Computed values

[DFT-PBEsol] AuPbAsO4 (P-1, No. 2): elastic Debye temperature = 188.2 K
[DFT-HSE06] SrRuO3 (I4/mcm, No. 140), uniaxially strained by +1% along [001]: density of states within about 0.2 eV of the Fermi level = 0.166 states/eV per atom, spin polarisation near the Fermi level = -99.94 %, largest spin moment on one atom = 1.256 μB, energy relative to the unstrained cell = 0.823 meV/atom, uniaxial stress, positive in tension = 2.279 GPa; vs lab value: unstrained SrRuO3 (Pnma): ordered moment = 1.4 μB (for Ru, neutron powder diffraction)
[DFT-PBEsol] InHf2Ti (P4/mmm, No. 123): density of states within about 0.2 eV of the Fermi level = 0.958 states/eV per atom, mean Fermi velocity = 2.966 10⁵ m/s
[HISS] ordered Rb2Sn1.5Ge0.5SbBi (Cm, No. 8): volume = 38.4 Å³ per atom
[r2SCAN+rVV10] SnGeSSe (Pmn21): formation energy = -0.39 eV per atom
[DFT-HSE06] SrCd2SnSi (I4mm, No. 107): formation energy = -0.26 eV per atom
[r2SCAN+SOC] RbZnAuS2 (Cmme, No. 67): electron effective mass = 0.43 electron masses
[DFT-r2SCAN] ordered Rb0.75K0.25BrF (Amm2, No. 38): volume = 26.1 Å³ per atom
[vdW-DF3-opt1] ordered In0.6Al0.4As0.4P0.6 (Imm2, No. 44): formation energy = -0.34 eV per atom
[DFT (LDA)] LiCa2PSe (P4/mmm, No. 123), (001) biaxial strain, ε = -1.5%: energy relative to the unstrained cell = 5.090 meV/atom, mean in-plane stress, positive in tension = -2.295 GPa
[PBE0] Ga3AlAs4 (Cm), on the lattice of Ga3AlP4: calculated smallest direct gap = 1.788 eV; vs lab value: Ga0.75Al0.25As (alloy, F-43m): band gap = 1.81 eV (film, 300 K, direct, reflectivity)
[DFT-r2SCAN] Zr2Ni2Sn (Cmmm), +1.5% biaxial strain in the (010) plane: volume = 17.9 Å³ per atom; vs lab value: unstrained Zr2Ni2Sn (P4/mbm): volume = 17.05 Å³/atom (diffraction)
[DFT-r2SCAN] Pb6ZnSTe6 (R3m, No. 160) (remark: doubtful: the cells may differ in a second way, such as a distortion that only some of them made, so their differences needn't come from the stated change; without LO-TO splitting): highest zone-center phonon = 193 cm⁻¹
[DFT-HSE06] La2AsTe (P4/mmm, No. 123): calculated band gap = 0.00 eV
[DFT-r2SCAN] Sr2PdPtGe6 (Amm2, No. 38): volume = 20.7 Å³ per atom
[DFT-r2SCAN] Ca2AuO2Cl (R-3m): formation energy = -2.37 eV per atom
[vdW-DF3-opt1] BaK2SnS2Se2 (C2, No. 5) (remark: doubtful: it includes the strain energy of another functional's geometry): formation energy = -1.22 eV per atom
[MN12-L] IrRhZnGa (F-43m): calculated band gap = 0.00 eV
[MACE-MPA-0 (machine-learned potential)] Ti2Ag (I4/mmm, No. 139), under uniaxial strain of +2% in the [100] direction, other dimensions fixed: lowest optical phonon at the zone centre (negative if imaginary) = 109.2 cm⁻¹
[r2SCAN+rVV10] Rh2Ni3 (I4/mmm): magnetic moment = 0.89 μB per atom
[DFT-PBEsol] ordered Cd0.25Hg0.25Zn0.5S (R3m, No. 160), uniaxially strained by -3% along [11-20]: energy relative to the unstrained cell = 3.970 meV/atom, uniaxial stress, positive in tension = -1.930 GPa
[r2SCAN+SOC] YTi2Mn3 (P4/mmm, No. 123) (remark: doubtful): magnetic moment = 0.87 μB per atom
[HSE06+D3(BJ)] ordered Bi2Te1.5S1.5 (Pmn2_1, No. 31), +1.5% [010]/[100] shear strain: calculated smallest direct gap = 1.252 eV; vs lab value: unstrained Bi2Te1.5S1.5 (alloy, R-3m): band gap = 0.2 eV (ARPES at 10-80 K)
[DD-RSH-CAM] ordered In0.5Al0.5P0.25As0.75 (P3m1, No. 156), (10-10) biaxial strain, ε = +1.2%: calculated band gap = 1.39 eV
[WC] Mo2AuC (R-3m, No. 166): density of states within about 0.2 eV of the Fermi level = 0.649 states/eV per atom, mean Fermi velocity = 3.960 10⁵ m/s
[HSE06+D3] Hg2I4BrCl (P1): calculated band gap = 2.89 eV
[DFT-PBEsol] Mg2AlSn (I4/mmm, No. 139): formation energy = -0.07 eV per atom
[DFT-PBEsol] Sc2CuGa3 (P3m1, No. 156), constrained to the Sc2AuGa3 lattice: resistivity from phonons at 300 K (in the basal plane) = 18.30 μΩ cm, resistivity from phonons at 300 K (along c) = 52.76 μΩ cm, electron-phonon coupling constant λ = 0.124, electrons' mean free path at 300 K = 15.57 nm
[DFT (LDA)] Zr2ZnSi (P4/mmm): density of states within about 0.2 eV of the Fermi level = 0.799 states/eV per atom, mean Fermi velocity = 4.005 10⁵ m/s
[DFT-r2SCAN] ordered PbGe0.5Sn0.5 (Pmm2, No. 25), P = 4.5 GPa: volume = 32.1 Å³ per atom
[DFT-HSE06] Sn6CSi3 (R3m, No. 160): calculated band gap = 0.00 eV
[BLYP] MnVF6 (R-3): calculated band gap = 0.00 eV